compound & space group & system & method & result & measured \\
\hline
TeF4 & P212121 & +4.5% shear strain between [001] and [010] & PBEsol+D3(BJ) & harmonic average of the effective mass of holes over crystal directions 0.710 m_e & - \\
SrCaSbI & Pmmm & - & PET-OMAD-S (machine-learned potential) & formation enthalpy -1.29 eV per atom & - \\
SiP & - & sheet & GGA-PBE & IP 5.76 eV & - \\
rhombohedral vanadium(III) oxide & - & FM & r²SCAN & magnetic moment 0.80 Bohr magnetons per atom & - \\
TaNO & C2/m & +2% biaxial strain in the (001) plane & GGA-PBEsol & maximum distance from Ta to its first-shell neighbors 2.391 Å; lattice strain perpendicular to the (001) planes -1.058 % & - \\
ordered Ge$_{0.25}$Si$_{0.75}$O$_{2}$ & Imm2 & - & MACE-MPA-0 (machine-learned potential) & average volume per atom 8.5 Å^3/atom & - \\
PdNiSi2 & P21/m & - & PET-OMAD-S (machine-learned potential) & average volume per atom 13.2 Å^3/atom & - \\
NaLiTa$_{2}$Se$_{6}$ & Cmmm & - & GGA-PBEsol & calculated energy band gap 0.00 eV & - \\
CaLaFe$_{2}$O$_{6}$ & Fm$\bar{3}$m & - & GGA-PBE & K$_{0}$ 166 GPa & - \\
B$_{4}$N$_{3}$P & Pmm2 & - & GFN1-xTB (tight binding) & modulus of rigidity (Hill average) 250.3 GPa; polycrystalline Young's modulus (Hill) 584.7 GPa; VRH Poisson's ratio 0.168; Vickers hardness H$_{V}$ from an empirical formula 37.80 GPa; longitudinal wave speed c$_{L}$ in a polycrystal 13.79 km/s & - \\
ZnSnF6 & Pm & - & HSE06@PBE & calculated energy band gap 4.03 eV & - \\
ordered HgSe$_{0.5}$Te$_{0.5}$ & R$\bar{3}$m & in the Pb$_{2}$SeTe lattice & GGA-PBEsol & DOS within ~0.2 eV of E$_{F}$ 0.750 states/eV per atom; Fermi-surface average of v$_{F}$ 4.852 10⁵ m/s & - \\
ordered Ir$_{2}$Ge$_{0.5}$Si$_{0.5}$ & R$\bar{3}$m & - & GGA-PBE & DOS within ~0.2 eV of E$_{F}$ 0.867 states/eV per atom & - \\
MnN & I4/mmm & - & PW91 & magnetic moment 0.00 Bohr magnetons per atom & - \\
ZrTiSeS$_{3}$O$_{2}$ & - & freestanding sheet & GGA-PBEsol & calculated energy band gap 0.61 eV & - \\
boron nitride & P$\bar{6}$m2 & starting from the WC-type structure & r2SCAN+rVV10 & average volume per atom 5.9 Å^3/atom & BN (F-43m): volume 5.91 Å³/atom (diffraction) \\